Computed values

When MoPd3Rh5 [Imm2, No. 44] is calculated with HSE06, the computed band gap is 0.00 eV.
When MgCdRh8Zn4Si2 [I4/mmm] is calculated with r2SCAN+D3(BJ)-ATM+SOC, the density of states within about 0.4 eV of the Fermi level is 0.312 states/eV per atom.
We ran PBEsol on HfAgGe2 [P4/nmm, No. 129] and found that its formation energy is -0.37 eV/atom.
We ran LDA on Rb4RuO4 [C2/m, No. 12] and found that its magnetic moment is 0.22 μB/atom.
When Mn3Pt [Pm-3m, No. 221] (FM configuration) is calculated with r2SCAN, the density of states within about 0.2 eV of the Fermi level is 0.748 states/eV per atom, the mean Fermi velocity is 3.300 10⁵ m/s, the spin polarisation near the Fermi level is -62.53 % and the largest spin moment on one atom is 3.940 μB. Experiment gives Mn3Pt (Pm-3m) an ordered moment of 3 μB (for Mn, give or take 0.3, at 77 K, by neutron diffraction, on a powder).
We ran PBEsol on Fe14AlSn [Cmmm, No. 65] (-1% (010) biaxial strain) and found that its longest distance from Al to its first shell of neighbours is 2.879 Å and its strain normal to the (010) plane is 0.635 %.
We ran r2SCAN on Fe2CoPt2Ni3 [Pmmm, No. 47] (at 8 GPa) and found that its longest distance from Co to its first shell of neighbours is 2.575 Å and its change in volume is -3.347 %.
We ran GLLB-SC on ScGe3O6H3 [R3m] (at 6 GPa) and found that its hole mass (harmonic mean over directions) is 2.929 m_e.
We ran PBEsol on W5Co [Cmmm, No. 65] (ε_[100] = -2.25%, uniaxial) and found that its computed band gap is 0.00 eV.
When NiNbGe2 [P4/nmm, No. 129] (FM state) is calculated with PBEsol, the computed band gap is 0.00 eV.
When Ni5S [C2/m, No. 12] is calculated with WC, the volume is 10.7 Å³/atom.
We ran mBEEF on W2Ir3Co3 [P-6m2] (+1.5% biaxial strain in the (11-20) plane) and found that its density of states within about 0.2 eV of the Fermi level is 0.426 states/eV per atom, its spin polarisation near the Fermi level is -3.22 % and its largest spin moment on one atom is 1.453 μB.